Simulation summary

| crystal | symmetry | case | experimental value | functional | remark | cell volume per atom [Å3/atom] |
|---|---|---|---|---|---|---|
| orthorhombic NbNi3 | Pmmn | -1.6% isotropic strain within the (010) plane | unstrained NbNi3 (Pmmn): volume = 12.32 Å³/atom (diffraction) | HSE06 | - | 12 |
| tetragonal BaSr3Ni4Si4 | I4mm | +1.5% isotropic strain within the (100) plane | - | HSE06 | - | 25 |
| orthorhombic MoGe2 | Fddd | - | MoGe2 (Pnma): volume = 15.65 Å³/atom (diffraction) | CHGNet 0.3.0 (machine-learned potential) | - | 15 |
| AgBiS2 | P-4m2 | - | AgBiS2 (P-3m1): volume = 22.79 Å³/atom (diffraction) | HSE06 | - | 28 |
| B3 BeSe | - | - | - | PBEsol | - | 17 |
| orthorhombic Mg4Sc4CoNi | Cmmm | - | - | HISS | - | 21 |
| rhombohedral Co3RuGeSi3 | R3 | - | - | HSE06 | doubtful | 12 |
| LaTiAu2Ga | I-4m2 | - | - | MS-PBEl | - | 21 |
| orthorhombic CdIr3 | Imm2 | - | - | HSE06 | - | 15 |
| tetragonal ScZrIr2 | P4/mmm | - | - | HSE06 | - | 17 |
| tetragonal La2IrGaSb | P4/mmm | - | - | PBEsol | - | 28 |
| tetragonal MgCdO2 | I-42d | at a pressure of 12 GPa | - | r2SCAN | - | 12 |
| rhombohedral CsNa2BiBr6 | R3 | +2.4% isotropic strain within the (0001) plane | - | r²SCAN+D4 | - | 36 |
| Hf2Nb2Cu | I4/mmm | - | - | r2SCAN | - | 18 |
| monoclinic Cd2Zn3S3Te2 | Cm | - | - | PBEsol | - | 24 |
| Li2CdGeSe4 | I-42m | - | - | r2SCAN | - | 23 |
| WZ InP | - | - | InP (F-43m): volume = 25.41 Å³/atom (diffraction) | TPSS | - | 26 |
| K2TiF4Cl2 | C2/m | - | - | LDA | - | 17 |
| monoclinic Cs2Cd2SnTe4 | C2/m | - | - | LDA | - | 35 |
| Cr2B | I4/mcm | - | volume = 9.67 Å³/atom (diffraction) | PET-OMat-S (machine-learned potential) | - | 9 |
| In2GaBSb2As2 | Pmm2 | - | - | PBEsol | - | 25 |
| CsCl-type MnPd | - | +2.4% isotropic strain within the (001) plane | unstrained MnPd (Pm-3m): volume = 15.63 Å³/atom (diffraction) | TM | not the ground state | 15 |
| tetragonal MgLa2SiO6 | I4/m | - | - | MACE-MPA-0 (machine-learned potential) | - | 11 |
| trigonal WMoN2 | P3m1 | - | - | HISS+SOC | - | 11 |